First-principles data

1. SiSe2 (P6_222, #180): PET-OMat-S+D3(BJ) (machine-learned potential) formation energy -0.11 eV per atom; vs measured: SiSe2 (Ibam): formation enthalpy = -180 kJ/mol, or -0.61 eV/atom (298 K, thermochemical tables)
2. NbHf2TiSi4 (Pmmm, #47): PET-OMat-S (machine-learned potential) formation energy -0.43 eV per atom
3. Mg3Sb2P4 (P-43m, #215): DFT (PBE) (remark: doubtful: it includes the strain energy of another functional's geometry) formation energy -0.09 eV per atom
4. NbLaCa2O6 (Pmm2, #25): MACE-MPA-0 (machine-learned potential) formation energy -3.02 eV per atom